First-principles data

HSE06 run on SrRhBi [#11] (remark: doubtful) finished: theoretical band gap = 0.2 eV
PBEsol+DMFT run on Sc₃MnAl₃Si₂ [#189], (101̄0) slab, slab thickness = 11.4 Å (remark: not the ground state) finished: theoretical band gap = 0.0 eV
LDA run on TiSTe [#10] finished: theoretical band gap = 0.0 eV
HSE06 run on La3RuIn, (10-10) film, about 13 Å thick (on the ordered crystal's own axes), with Sc for the outermost La finished: theoretical band gap = 0.0 eV
r2SCAN run on BaInGe [#156], (112̄0) slab, slab thickness = 11.4 Å finished: theoretical band gap = 0.0 eV
optB88-vdW run on CaIrZn₂ [#63] finished: theoretical band gap = 0.0 eV
RS-DDH run on KAlSe2 [C2/c] finished: theoretical band gap = 4.4 eV
B1WC run on Zn₆Hg₂S₆TeSe [#44] finished: theoretical band gap = 1.6 eV
HSE06 run on Ca₂ZnNAs [#11] finished: theoretical band gap = 1.5 eV
HLE16 run on CoPSe [#61], (001) slab, slab thickness = 11.1 Å finished: theoretical band gap = 0.4 eV
HISS run on LuBiO₄ [#13] finished: theoretical band gap = 2.7 eV
HSE06 run on Ca₂Pd₆Ge₃ [#189], (101̄0) slab, slab thickness = 6.3 Å finished: theoretical band gap = 0.0 eV
HSE06 run on HfZr₂Cr₂N₅ [#12], (001) slab, slab thickness = 9.8 Å finished: theoretical band gap = 0.0 eV
HSE06 run on BaCuPS₄ [#82], (100) slab, slab thickness = 6.8 Å finished: theoretical band gap = 3.6 eV
r2SCAN run on M-type GdTaO4 [C2/c] finished: theoretical band gap = 4.5 eV
TASK run on Cd₂SnPbPAs₃ [#1] (remark: doubtful: so small a gap may close between the k-points) finished: theoretical band gap = 0.0 eV
HSE06 run on LaNiAu2 [Cmcm], (001) surface, 7.5 Å film finished: theoretical band gap = 0.0 eV
PBEsol run on Sc₂CoSiGe [#12] finished: theoretical band gap = 0.0 eV
rVV10 run on In₄S₂Se₃Te [#6] finished: theoretical band gap = 0.0 eV
HSE06 run on Sr₃RuC₄ [#12] finished: theoretical band gap = 0.0 eV
rVV10 run on SiC [R3m], sheet, 1 layer finished: theoretical band gap = 2.5 eV [lab value: bulk SiC (3C): band gap = 2.3 eV (indirect; same value listed for 0 K and room temperature)]
HSE06 run on Zn₃CdGa₂N₂O₄ [#1] finished: theoretical band gap = 2.2 eV
HSEsol run on AlNbO₄ [#18], (010) slab, slab thickness = 4.9 Å finished: theoretical band gap = 4.1 eV
HSE12s run on CdS [R3m] finished: theoretical band gap = 2.3 eV [lab value: CdS (hexagonal (wurtzite), P63mc): band gap = 2.44 eV (powder, UV-Vis diffuse reflectance)]
HSE03 run on Nb₅Cr₄Fe [#123], (110) slab, slab thickness = 6.5 Å finished: theoretical band gap = 0.0 eV
LAK run on Zr3Ti2NbSn2Pb [Amm2] finished: theoretical band gap = 0.0 eV
HSE06 run on HfCo₄Ge₆ [#121], (100) slab, slab thickness = 9.2 Å finished: theoretical band gap = 0.0 eV
HSE06 run on Mg₄PtPdGe₂, thin (112̄0)-oriented layer, ≈9-Å-thick layer finished: theoretical band gap = 0.0 eV
HSE06 run on Fe4Ni5 [I4/mmm], (100) surface, 3.8 Å film finished: theoretical band gap = 0.0 eV
HISS+SOC run on BaCdBiF [#129], (100) slab, slab thickness = 6.9 Å finished: theoretical band gap = 0.6 eV
HSE06 run on TiVWMn [F-43m], (110) surface, 4.2 Å film finished: theoretical band gap = 0.0 eV
HSE06 run on BaPt2Sb2 [C2/m] finished: theoretical band gap = 0.0 eV [lab value: band gap = 0 eV (monoclinic variant of CaBe2Ge2 type, a metal, no gap)]